How well do first-principles methods describe CuFe2(P2O7)2 (P21/c)?

### Volume
| source | value | notes |
|---|---|---|
| lab | 12.65 Å³/atom | 298 K, diffraction |
| r²SCAN+U | 12.78 Å³/atom | calculated |